In2AlGaO6 (R3) was studied in PBEsol, where its bulk modulus B0 equals 179 GPa.
Within PBE, SnSe₂O₆ (P2₁/c) (remark: doubtful: it includes the strain energy of another functional's geometry) is found to have a ΔEf of -1.0 eV/atom.
Within LDA+U, the Cu₂CoO₃ (100) surface (Pmmn) (slab thickness = 3.8 Å) (remark: not the ground state; doubtful: it includes the strain energy of another functional's geometry) is found to have a surface energy σ of 1.7 J/m2.
Within PBEsol, the α-quartz silica (0001) surface (slab thickness = 5.5 Å) is found to have an electron affinity (EA) of 4.8 eV. When SiO2 (amorphous) is measured, the electron affinity is 0.9 eV (298 K).
A neutral S vacancy (next to 1 Mg, 1 Si and 2 Zn) in Mg2Zn2SiGeS8 (C2/m) (28-atom cell, from the pure elements) was studied in optB88-vdW (remark: doubtful: it includes the strain energy of another functional's geometry), where its formation energy equals 1.5 eV.
Within PBEsol, Ag substituting for Au (6-fold site) in Au₂Pb (C2/m) (biaxial ε∥ = +2.4% on (110), doping level 1/24) (remark: doubtful: the cells may differ in a second way, such as a distortion that only some of them made, so their differences needn't come from the stated change) is found to have a unit-cell parameter a of 9.802 Å, a lattice parameter c of 5.462 Å, an average bond length at the dopant site (6 nearest neighbors) of 2.855 Å and a relative change in mean atomic volume of -0.221 %.
Within PET-OMAD-S (machine-learned potential), the cesium telluride (010) surface (Pnma) (slab thickness = 8.6 Å) is found to have a surface energy σ of 0.2 J/m2.
Within PET-OMat-S (machine-learned potential), the NbMoAs₄ (100) surface (C2/m) (slab thickness = 12.6 Å) is found to have a surface energy σ of 0.1 J/m2.
Within PBE, P substituting for Te (site 2 of 2) in IrSeTe (R3) (sublattice concentration 1/8) is found to have a ΔE_sub of -0.6 eV.
Within PBE, Sb substituting for P (site 4 of 5) in In₃Al₂P₅ (Cm) (sublattice concentration 1/15) is found to have a unit-cell parameter a of 7.119 Å, a b lattice parameter of 4.111 Å, a lattice parameter c of 17.01 Å, an average bond length at the dopant site (4 nearest neighbors) of 2.706 Å and a relative change in mean atomic volume of 2.315 %.
Within HSE06@PBE, CsRb3Ba4I12 (Pm) is found to have a calculated electronic band gap of 4.6 eV.
A neutral N interstitial in PtTe (R-3m) (28-atom cell, Te-rich) was studied in PBE (remark: doubtful: it includes the strain energy of another functional's geometry), where its formation energy equals 3.3 eV.
silver gallium oxide (I-42d) was studied in PBEsol, where its V/N equals 13 Å^3/atom. Experiment gives AgGaO2 (Pna21) a volume of 13.59 Å³/atom (293 K, diffraction).
Within r2SCAN, vanadium substituting for Mo in dipotassium molybdate (Fd-3m) (12.5% V substitution) is found to have a unit-cell parameter a of 9.917 Å, an average bond length at the dopant site (4 nearest neighbors) of 1.721 Å and a relative change in mean atomic volume of -0.372 %.
Within PET-MAD-S 1.6 (machine-learned potential), Ga₃Al₂P₅ (R3m) is found to have a V/N of 20 Å^3/atom.
Within r2SCAN, LaPt₂Si₂ (P4/nmm) is found to have an electronic density of states near the Fermi level (within about 0.4 eV) of 0.455 states/eV per atom.
Within PBEsol, a neutral Ni interstitial in VNiSi (F-43m) (24 atoms per supercell, pure elements as reference) is found to have a formation energy of -0.3 eV.
The (11-20) surface of GaBAsSb (R3m) (5.7 Å film) was studied in PBE (remark: doubtful: it includes the strain energy of another functional's geometry), where its surface energy σ equals 0.7 J/m2.
Within PBEsol, face-centered cubic titanium is found to have a V/N of 17 Å^3/atom. Measurements on Ti (P63/mmc) find a volume of 17.66 Å³/atom (diffraction).
The (11-20) surface of HgSnNP (P3m1) (7.9 Å film) was studied in HSEsol, where its ionization potential (IP) equals 5.7 eV.
Within r2SCAN, the cubic strontium disilicide (001) surface (slab thickness = 4.9 Å) is found to have a surface energy σ of 0.9 J/m2.
A15 Nb3Sn (Pm-3n) was studied in r2SCAN, where its crystallographic density Dx equals 8.857 g cm⁻³, its mean NN distance equals 2.729 Å, its unit-cell parameter a equals 5.302 Å and its average distance from Sn to its 12 nearest neighbors equals 2.964 Å. When Nb3Sn (Pm-3n) is measured, the density is 8.91 g/cm³ (x-ray lattice parameters) and a = 5.29 Å (X-ray diffraction).
Within HSE06@PBE, a nanosheet of HfZrS₄ (C2/m) (1 ML) is found to have an electron affinity (EA) of 4.9 eV.
A (100) film of VO2 (about 11 Å thick, with S for the outermost O) was studied in LDA, where its electron work function equals 5.8 eV.